DFT results

Within DFT (PBEsol), CuPd3Mn2 (space group P4/mmm) is found to have a computed energy band gap of 0.0 eV.
Within hybrid DFT (HSE06), MgZn2S2Se (space group Imm2) (on the lattice of CdZn2S2Se) is found to have a computed energy band gap of 3.0 eV.
Within hybrid DFT (HSE06), Ge5C3 (space group I-42m) (on the lattice of Si5C3) is found to have a computed energy band gap of 0.9 eV.
Hg2STe (space group P3m1) was studied in DFT (LDA), where its computed energy band gap equals 0.0 eV.
In the lab, BaSe3 (P-421m) shows a band gap of 1.6 eV (powder, optical absorption edge). Within hybrid DFT (HSE06), barium triselenide (BaSe3) (space group P-42_1m) is found to have a computed energy band gap of 1.9 eV.
InBiLaS4Cl (space group Cm) was studied in hybrid DFT (HSE06), where its computed energy band gap equals 2.5 eV.
Within HSE12, InSc2YN (space group P4/mmm) is found to have a computed energy band gap of 0.0 eV.
Zn3Cd3S4Se2 (space group P3m1) was studied in HSEsol, where its computed energy band gap equals 2.1 eV.
MgCN2 (space group R-3m) (+1% uniaxial strain along [0001], other dimensions held) was studied in DFT (r2SCAN), where its computed energy band gap equals 4.2 eV.
Within hybrid DFT (HSE06), Rb4I3BrF4 (space group Amm2) is found to have a computed energy band gap of 2.8 eV.
Within hybrid DFT (HSE06), HfMg2O4 (space group Fd-3m) is found to have a computed energy band gap of 6.1 eV.
Within hybrid DFT (HSE06), LaCa (space group P-6m2) is found to have a computed energy band gap of 0.0 eV.
Within HISS, Ge4MgSSe4 (space group R3m) (remark: doubtful: it relaxed to a cell whose proportions differ from the given one's by over 8%) is found to have a computed energy band gap of 1.2 eV.
Experiment gives AlLa3 (Pm-3m) a band gap of 0 eV (a metal, no gap). Within HSE12s, AlLa3 (space group Pm-3m) is found to have a computed energy band gap of 0.0 eV.
Within optB88-vdW, PdTaHg (space group P4/nmm) (at the lattice parameters of HgHfPd) is found to have a computed energy band gap of 0.0 eV.
Within hybrid DFT (HSE06), InTa3 (space group Pm-3n) (at 6 gigapascals) is found to have a computed energy band gap of 0.0 eV.
Within DD-r²SCANH, Al2SSe2 (space group Cc) ((010)-plane biaxial strain: +1%) is found to have a computed energy band gap of 4.4 eV.
Cu4YSi2 (space group I4/mmm) was studied in DFT (LDA), where its computed energy band gap equals 0.0 eV.
Within DD-r²SCANH, In2ZrCl6 (space group P-3m1) is found to have a computed energy band gap of 4.5 eV.
MnAl5 (space group P-62m) (+0.5% biaxial strain in the (0001) plane) was studied in DFT (PBEsol), where its computed energy band gap equals 0.0 eV.
Experiment gives Ru2SrO6 (P-31m) a band gap of 0.4 eV (single crystal, 10 K, Ru L3 RIXS). Within rVV10, Ru2SrO6 (space group P-31m) is found to have a computed energy band gap of 0.0 eV.
YZnPO (space group R-3m) (+6.75% shear strain between [1-100] and [11-20]) was studied in HISS, where its computed energy band gap equals 1.8 eV.
SnSc2Se4 (space group Fd-3m) was studied in DSH, where its computed energy band gap equals 1.4 eV.
Within DFT (PBEsol), Hg2Cd3MgTe6 (space group P3m1) (remark: doubtful: the gap is so narrow that the bands may be crossed or inverted) is found to have a computed energy band gap of 0.1 eV.